DFT results

When cubic VAg$_3$ (Pm$\bar{3}$m) (uniaxial strain ∥ [111]: -1%) is calculated with GGA-PBE, the magnetic moment is 0.90 μB per atom.
When tetragonal PtNi$_2$ (I4/mmm) is calculated with r²SCAN, the magnetic moment is 0.62 μB per atom.
We ran GGA-PBE on orthorhombic FePtNi$_6$ (Pmm2) ((001) plane strained biaxially by -1%) and found that its magnetic moment is 0.87 μB per atom.
We ran GGA-PBE on Fe22InC6 (Fm-3m) and found that its magnetic moment is 1.55 μB per atom.
When hexagonal Pd$_4$GeV (P$\bar{6}$m2) is calculated with DFT-LDA, the magnetic moment is 0.25 μB per atom.
When cubic NbFeCoSi (F$\bar{4}$3m) (+3% strain along [110], no Poisson relaxation) is calculated with GGA-PBE, the magnetic moment is 0.50 μB per atom.
We ran r²SCAN+rVV10 on Fe$_2$AlB$_2$ MAB phase and found that its magnetic moment is 0.59 μB per atom. Experiment gives Fe2AlB2 (Cmmm) a saturation moment per atom of 0.5 μB (orthorhombic AlFe2B2 type, powder, SQUID magnetometry).
We ran GGA-PBE on IrCo5 (Amm2) and found that its magnetic moment is 1.38 μB per atom.
We ran GGA-PBE on La2V3Ge4Si (Ibam) and found that its magnetic moment is 0.29 μB per atom.
When MnC2O6 (P2_1/c) (FM state) is calculated with revTPSS, the magnetic moment is 0.33 μB per atom.
When Cu2FeGeTe4 (I-42m) (at 4 GPa) is calculated with rSCAN, the magnetic moment is 0.45 μB per atom.
We ran GGA-PBE on orthorhombic Li$_2$InFeO$_4$ (F222) and found that its magnetic moment is 0.00 μB per atom.
We ran r²SCAN+rVV10 on Cu3Au-type MnPt$_3$ and found that its magnetic moment is 1.16 μB per atom. In experiments on MnPt3 (Pm-3m), the saturation moment per atom is 1.03 μB (Cu3Au type, 77 K).
When TaMn3Zn4 (Cmmm) (+1.5% biaxial strain in the (100) plane) is calculated with GGA-PBEsol, the magnetic moment is 0.98 μB per atom.
When trigonal K$_4$Zr$_3$V$_2$O$_{12}$ (P$\bar{3}$m1) is calculated with PBE+U, the magnetic moment is 0.10 μB per atom.
We ran r²SCAN+rVV10 on spinel FeCr$_2$O$_4$ ((001) plane strained biaxially by +1%) and found that its magnetic moment is 0.29 μB per atom. In experiments on unstrained FeCr2O4 (spinel, Fd-3m), the saturation moment per atom is 0.11 μB.
When 1T-CrS$_2$ (uniaxial strain ∥ [1$\bar{1}$00]: +1.2%) is calculated with rev-vdW-DF2, the magnetic moment is 0.69 μB per atom.
We ran rSCAN on MnFeCo3Ni3 (P4mm) (on the lattice of MnFePd3Ni3) and found that its magnetic moment is 1.84 μB per atom.
We ran GGA-PBEsol on Sr2HfMnO6 (P4/mmm) (-3% uniaxial strain along [001]) (remark: not the ground state) and found that its magnetic moment is 0.30 μB per atom.
When cubic Zr$_3$CrN$_4$ (Pm$\bar{3}$m) is calculated with GGA-PBEsol, the magnetic moment is 0.38 μB per atom.
When wolframite NiWO$_4$ (uniaxial strain ∥ [100]: +2%) is calculated with r²SCAN+rVV10 (remark: not the ground state), the magnetic moment is 0.33 μB per atom.
We ran GGA-PBEsol on RbFeF4 (P4/mmm) and found that its magnetic moment is 0.00 μB per atom.
When tetragonal NaFeRhF$_6$ (P4$_2$nm) is calculated with r²SCAN, the magnetic moment is 0.45 μB per atom.
We ran WC on a sheet of CoBr2 (+0.8% uniaxial strain along a shortest lattice vector) and found that its magnetic moment is 0.98 μB per atom.
When half-Heusler MnCoSb (F-43m) is calculated with DFT-LDA, the magnetic moment is 0.95 μB per atom. In experiments on it, the saturation moment per atom is 1.4 μB (C1b).
When Co2FeAl (P4/mmm) is calculated with r²SCAN, the magnetic moment is 1.29 μB per atom. Experimentally, Co2FeAl (Fm-3m) has a saturation moment per atom of 1.24 μB (bulk).
When MnPdPtNi (Pmmm) (on the lattice of MnCoPtNi) is calculated with GGA-PBE (remark: doubtful), the magnetic moment is 1.11 μB per atom.
When MgGd2Ni2 (P4/mbm) is calculated with PBE+U, the magnetic moment is 2.94 μB per atom.
When rhombohedral Ta$_4$OsFe$_2$Ir (R$\bar{3}$m) (uniaxial strain ∥ [0001]: -3.6%) is calculated with r²SCAN, the magnetic moment is 0.51 μB per atom.
When perovskite SrVO$_3$ ((111) plane strained biaxially by +0.5%) is calculated with GGA-PBE, the magnetic moment is 0.00 μB per atom.
When Cu2Re2PAs (P4mm) (on the lattice of Cu2Mn2PAs) is calculated with GGA-PBEsol, the magnetic moment is 0.09 μB per atom.
We ran PW91 on tetragonal CeRhIn$_5$ (P4/mmm) ((001) plane strained biaxially by -3.6%) and found that its magnetic moment is 0.10 μB per atom.